Within HSE, MgHgS2 (P21/m) is found to have a calculated minimum direct band gap of 2.224 eV and a harmonic mean of the directional hole effective masses of 0.498 mₑ.
α-Zn2V2O7 (at 4.5 GPa) was studied in M06-SX, where its calculated minimum direct band gap equals 4.221 eV.
HfGe7N8O4 (Imm2) was studied in SCAN, where its calculated minimum direct band gap equals 0.380 eV.
Within vdW-DF2, Mg2AlBiO6 (R3) (-0.8% biaxial strain in the (0001) plane) is found to have a calculated minimum direct band gap of 1.989 eV.
CuAgAs2N4 (I-4) was studied in HSE, where its calculated minimum direct band gap equals 1.605 eV.
cubic ZnO2 (+1% uniaxial strain along [110]) was studied in r²SCAN, where its calculated minimum direct band gap equals 2.915 eV.
Within sX-LDA, C10H10Br2N2Pd (C2/m) (-3% biaxial strain in the (100) plane) is found to have a calculated minimum direct band gap of 3.471 eV.
MgCd2Hg2Te5 (Imm2) (+1.5% biaxial strain in the (001) plane) was studied in HSE, where its calculated minimum direct band gap equals 0.983 eV, its E_strain equals 1.896 meV atom⁻¹ and its average in-plane stress (tensile positive) equals 0.600 GPa.
Pb2BiTaO6 (Pmm2) was studied in MS2, where its calculated minimum direct band gap equals 1.728 eV.
K2ZnSnSe4 (I-42m) (on the lattice of Tl2ZnSnSe4) was studied in AM05, where its calculated minimum direct band gap equals 1.882 eV.
Mo4TeS7 (R3m) was studied in GLLB-SC, where its calculated minimum direct band gap equals 1.943 eV.
C12H10N2Te2 (P1) (at 1.5 GPa) was studied in HISS, where its calculated minimum direct band gap equals 2.625 eV.
Within DFT-LDA, InAl2As3 (Imm2) (+1% uniaxial strain along [001]) is found to have a calculated minimum direct band gap of 1.072 eV.
Pb5HgS4Se2 (P-6m2) was studied in M06-SX, where its calculated minimum direct band gap equals 1.935 eV.
Within SCAN+rVV10, Ba2CaMoO6 (I4/m) is found to have a calculated minimum direct band gap of 2.600 eV.
Within PBE0-1/3, stannite Cu2ZnGeSe4 (I-42m) (+0.75% biaxial strain in the (110) plane) is found to have a calculated minimum direct band gap of 2.163 eV, an E_strain of 0.954 meV atom⁻¹ and an average in-plane stress (tensile positive) of 0.923 GPa. In experiments on unstrained Cu2ZnGeSe4 (I-4), the band gap is 1.38 eV (powder, diffuse reflectance).